Calculated properties

| compound | space group | system | functional | remark | cell volume per atom [Å³/atom] | measured |
|---|---|---|---|---|---|---|
| Ga3PdY4 | Imm2 | - | DFT-PBEsol | - | 23 | - |
| Sc3Co2Zn | P4/mmm | no spin | DFT-r2SCAN | - | 16 | - |
| Ti6Ge2Pt | P-62m | - | PET-MAD-S 1.6 (machine-learned potential) | - | 17 | - |
| Nb3Ir | Pm-3n | +1% uniaxial strain along [111] | PET-OMAD-S (machine-learned potential) | - | 17 | unstrained Nb3Ir (Pm-3n): volume 16.89 Å³/atom (diffraction) |
| Pd2LuSb | Fm-3m | - | DFT-PBEsol | - | 18 | - |
| AlTi2O | P63/mmc | - | DFT-r2SCAN | - | 13 | - |
| VW3O8 | Immm | -1.2% uniaxial strain along [001] | DFT-PBEsol | doubtful: the cell isn't fully relaxed | 11 | - |
| VZr2Si2 | P4/mbm | - | SCAN+rVV10 | - | 17 | - |
| Cd3Ru2Y | P6/mmm | - | DFT-PBEsol | - | 19 | - |
| C16H10HgN4S4 | C2 | -1.6% biaxial strain in the (001) plane | PET-OMAD-S+D3(BJ) (machine-learned potential) | - | 11 | unstrained C16H10HgN4S4 (C2): volume 12.51 Å³/atom (105 K, diffraction) |
| InCu2SeS2 | Cc | - | DFT-r2SCAN | - | 21 | - |
| C18H14O2Se2 | P-1 | ε_biax = +1.5% in the (001) plane | HSE06+D3 | - | 11 | - |
| SnAuSb | F-43m | - | DFT-HSE06 | - | 26 | - |
| PbH4 | C2/c | - | rev-vdW-DF2 | - | 16 | - |
| TaP | P-62m | - | SCAN | - | 18 | - |
| NbU2 | P6/mmm | - | DFT-r2SCAN | - | 19 | - |
| Al2TeO6 | P-31m | +3% biaxial strain in the (11-20) plane | DFT-HSE06 | - | 10 | - |
| GaAgP2SeS5 | P1 | - | r2SCAN+D3(BJ) | - | 21 | - |
| ZnLiNaTe2 | P3m1 | - | DFT-r2SCAN | - | 26 | - |
| Pt3FeY2Si4 | P-4m2 | - | DFT-HSE06 | - | 16 | - |
| Ge2W | I4/mmm | - | DFT-PBEsol | - | 15 | - |
| TaAuBr6 | R-3 | - | DFT-PBEsol | - | 27 | - |
| MoW2Se4Te2 | P3m1 | - | r2SCAN+D3(BJ) | - | 23 | - |
| Au2CaGeS2Se2 | C2 | ε_biax = +2.4% in the (100) plane | r2SCAN+D3(BJ) | - | 25 | - |
| C4H8I4Sn | P-421c | under 4.5 GPa pressure | optPBE-vdW | - | 16 | C4H8I4Sn (P-421c) at ambient pressure: volume 19.25 Å³/atom (298 K, diffraction) |
| Cu3Y3CdMg2 | Amm2 | ε_biax = -0.75% in the (001) plane | HISS | - | 21 | - |
| CaGe2O5 | P-1 | - | DFT-HSE06 | - | 11 | volume 11.35 Å³/atom (diffraction) |
| Cr5Y3O12 | Ia-3d | - | DFT-PBEsol | - | 12 | - |
| C6H18SSi2 | C2/c | under 4 GPa pressure | PET-MAD-S 1.6+D3(BJ) (machine-learned potential) | - | 8 | C6H18SSi2 (C2/c) at ambient pressure: volume 10.43 Å³/atom (100 K, diffraction) |
| AlRu6Ni | P4/mmm | - | r2SCAN+rVV10 | - | 13 | - |
| Tl2CaSe2O8 | R-3m | - | SevenNet-0 (machine-learned potential) | - | 18 | - |
| orthorhombic silicon(IV) sulfide | - | - | rev-vdW-DF2 | doubtful: it relaxed to a cell whose proportions differ from the given one's by over 8% | 24 | volume 24.65 Å³/atom (diffraction) |